HSE06 hybrid DFT gives Zr6PdSb [Pm-3, cubic] (cell parameters taken from Ti6PdSb) (remark: doubtful) a mean density of states in a window of roughly ±0.2 eV centred on E_F of 0.440 states/eV per atom.
GGA-PBEsol predicts that Ag4Ge2Te5S [Cm, monoclinic] has a cell volume per atom of 29 Å^3/atom.
r2SCAN+D3(BJ)-ATM predicts that In2GaAl2Sb5 [R3m] has a cell volume per atom of 31 Å^3/atom.
GGA-PBEsol gives Ag3SbO4 [P-43n] a ΔH_f of -0.5 eV/atom.
PET-OMat-S (machine-learned potential) predicts that NiAs-type PtSn [P63/mmc] has a cell volume per atom of 21 Å^3/atom. Experimentally, PtSn (P63/mmc) has a volume of 19.78 Å³/atom (diffraction).
vdW-DF3-opt1 gives Pt3In2S2 [R-3m, rhombohedral] (cell parameters taken from Rh3In2S2) a theoretical band gap of 0.0 eV.
r2SCAN meta-GGA predicts that YAgSe2 [P3m1] has a ΔH_f of -1.4 eV/atom.
GGA-PBEsol predicts that BeCd3TeS3 [R3m] (on the lattice of BeHg3TeS3) has a min. optical phonon freq. at Γ (imag. as negative) of 46.37 cm⁻¹.